Calculated properties

Within HSE06, a neutral Al interstitial in CaAl2Se4 (space group Cccm) (28-atom cell) (remark: doubtful: the run may have ended in a false, metastable or unconverged electronic or spin state) is found to have a computed largest energy gap near the Fermi level of 2.375 eV, a net spin magnetic moment per cell of 0.000 Bohr magnetons and a largest atomic spin magnetic moment of 0.000 Bohr magnetons. Cu substituting for Cd in MgCdHg2Se4 (space group I-42m) (1 in 4) was studied in HSE06, where its computed largest energy gap near the Fermi level equals 0.960 eV and its computed energy separation between the highest filled and lowest empty states equals 0.000 eV. Within r2SCANh, a neutral V_Te center (site 1 of 12) in BiInSb6Te12 (space group P1, No. 1) (40-atom cell) is found to have a computed largest energy gap near the Fermi level of 0.533 eV and a computed energy separation between the highest filled and lowest empty states of 0.533 eV. Within BEEF-vdW, a neutral V_O center (site 3 of 3) in Hf3O8Zr (space group C2/m, No. 12) (36-atom cell) is found to have a computed largest energy gap near the Fermi level of 2.533 eV and a computed energy separation between the highest filled and lowest empty states of 1.071 eV. Measurements on undoped AgGaSe2 (I-42d) find a band gap of 1.83 eV. Te substituting for Ga in chalcopyrite AgGaSe2 (space group I-42d) (25% Te) was studied in SCAN0, where its computed largest energy gap near the Fermi level equals 1.648 eV, its computed energy separation between the highest filled and lowest empty states equals 1.648 eV, its net spin magnetic moment per cell equals 1 Bohr magnetons and its largest atomic spin magnetic moment equals 0.409 Bohr magnetons. Within DD-RSH-CAM, a N_O center (4-fold site) in yttrium zirconate (space group C2/m, No. 12) (1 in 21) (remark: doubtful) is found to have a computed largest energy gap near the Fermi level of 4.280 eV. An As_S center (site 3 of 3) in wurtzstannite copper zinc tin sulfide (1 in 16) was studied in HSE06, where its computed largest energy gap near the Fermi level equals 1.019 eV and its computed energy separation between the highest filled and lowest empty states equals 0.000 eV. Within HSE06, a neutral V_Te center in HgMgTe2 (space group P-4m2, No. 115) (32-atom cell) is found to have a computed largest energy gap near the Fermi level of 1.631 eV and a computed energy separation between the highest filled and lowest empty states of 1.631 eV. Within BEEF-vdW, a Bi_W center in scheelite-type barium tungstate (space group I41/a, No. 88) (1 in 4) is found to have a computed largest energy gap near the Fermi level of 2.276 eV and a computed energy separation between the highest filled and lowest empty states of 0.000 eV. Within HSE06, Pb substituting for Sn in Be2Sn2PAs3 (space group C2) (6.25% Pb) is found to have a computed largest energy gap near the Fermi level of 1.240 eV and a computed energy separation between the highest filled and lowest empty states of 1.240 eV. AlGa2In3Sb6 (space group P2, No. 3) was studied in HSE06, where its computed largest energy gap near the Fermi level equals 0.588 eV and its computed energy separation between the highest filled and lowest empty states equals 0.588 eV. Cd3S2Te (space group Cm, No. 8) was studied in OFR2, where its computed largest energy gap near the Fermi level equals 0.732 eV and its computed energy separation between the highest filled and lowest empty states equals 0.732 eV.